DFT results

With r2SCAN meta-GGA, we obtain for hexagonal Sc-Ni-Al compound ScNiAl in P-62m, hexagonal a shear modulus of 40 GPa and a Young's modulus E of 108 GPa. Calculations on hexagonal scandium chromium carbide (ScCrC2) in P6_3/mmc, hexagonal with r2SCAN meta-GGA yield a shear modulus of 139 GPa and a Young's modulus E of 334 GPa. With r2SCAN meta-GGA, we obtain for tetragonal barium silver arsenide (BaAg2As2) in I4/mmm, tetragonal a shear modulus of 27 GPa and a Young's modulus E of 71 GPa. With DFT (PBE), we obtain for rhombohedral Al3P3N8 in R-3m, rhombohedral a shear modulus of 234.5 GPa and a Young's modulus E of 543 GPa. Calculations on cubic Li-Hf-Ir-Sn compound LiHfIrSn in F-43m, cubic with r2SCAN meta-GGA yield a shear modulus of 82 GPa and a Young's modulus E of 210 GPa. Calculations on cubic nickel gallium germanide (Ni3Ga4Ge3) in Im-3m, cubic with r2SCAN meta-GGA yield a shear modulus of 12 GPa and a Young's modulus E of 34 GPa. Calculations on orthorhombic Ti-In compound Ti3In in Pmmn, orthorhombic with r2SCAN meta-GGA yield a shear modulus of 57 GPa and a Young's modulus E of 146 GPa. With r2SCAN meta-GGA, we obtain for CrMnOsGa in F-43m a shear modulus of 87 GPa and a Young's modulus E of 223 GPa. With r2SCAN meta-GGA, we obtain for hexagonal Ti-Ni-Ga compound TiNiGa in P-62m, hexagonal (non-spin-polarized) a shear modulus of 76 GPa and a Young's modulus E of 197 GPa. With r2SCAN+rVV10, we obtain for trigonal La2O2Se in P-3m1, trigonal a shear modulus of 52 GPa and a Young's modulus E of 133 GPa. Calculations on Os in P63/mmc with DFT (PBE) yield a shear modulus of 262 GPa and a Young's modulus E of 645 GPa. In experiments on it, the shear modulus is 275.2 GPa (single crystal, Hill average of measured single-crystal constants) and the Young's modulus is 620 GPa (hexagonal, 298 K). With r2SCAN meta-GGA, we obtain for Ta2CN in R3m a shear modulus of 174.6 GPa and a Young's modulus E of 446 GPa. Calculations on RhIr3PbB4 in P-1 with DFT (PBE) yield a shear modulus of 70 GPa and a Young's modulus E of 189 GPa. With DFT (PBE), we obtain for La3Cr2N6 in I4/mmm a shear modulus of 70 GPa and a Young's modulus E of 182 GPa. With r2SCAN meta-GGA, we obtain for Ce2Ni2In in P4/mbm a shear modulus of 33.1 GPa and a Young's modulus E of 88 GPa. With r2SCAN+rVV10, we obtain for tetragonal protactinium bismuth antimonide (PaBiSb) in P4/nmm, tetragonal a shear modulus of 43 GPa and a Young's modulus E of 109 GPa.